Calculated properties

hexagonal PbSb in P-6m2, No. 187, on the lattice of PbBi by LDA => electronic DOS in a window of about ±0.2 eV centered on the Fermi energy 0.570 states/eV per atom, mean Fermi velocity ⟨v$_{F}$⟩ 10.99 10⁵ m/s
HAlO2 in Cmc21, +0.8% biaxial strain in the (010) plane by LDA => E(ε) − E(0) 1.272 meV atom⁻¹, mean in-plane stress σ$_{∥}$ (positive = tensile) 3.284 GPa
rhombohedral Ta$_{4}$ZrC$_{5}$ in R-3m, No. 166, +3% biaxial strain in the (0001) plane, other dimensions held by PET-OMAD-S (machine-learned potential) => E(ε) − E(0) 38.64 meV atom⁻¹, mean in-plane stress σ$_{∥}$ (positive = tensile) 17.36 GPa
tetragonal Co$_{2}$RhTa in P4/mmm, No. 123 by PBE => C13 182.5 GPa, C33 368.5 GPa, C44 178.0 GPa
cubic copper cobalt sulfide in Fd-3m, No. 227, at 5 GPa by PBEsol => a-axis length 9.221 angstrom, density 5.246 g/cm³, average nearest-neighbour interatomic distance 2.192 angstrom, distance from cobalt to the closest atom in its first coordination shell 2.200 angstrom, d$_{max}$ from Co to its first coordination shell 2.200 angstrom, volumetric strain -3.391 %; vs measured: CuCo2S4 (carrollite (spinel), Fd-3m) at ambient pressure: density 4.65 g/cm³; CuCo2S4 (normal cubic spinel, Fd-3m) at ambient pressure: a = 9.475 Å (powder XRD)
ZnWO4 in F-43m, on the lattice of ZnTeO4 by BLYP => calculated direct gap E$_{g}$,dir 5.097 eV
monoclinic AlInPAs in Pm, No. 6, +1.5% uniaxial strain along [010] by PBEsol => average volume per atom 24.2 Å3/atom
trigonal ordered HgSe$_{0.5}$Te$_{0.5}$ in P3m1, No. 156 by PET-OMat-S (machine-learned potential) => average volume per atom 33.9 Å3/atom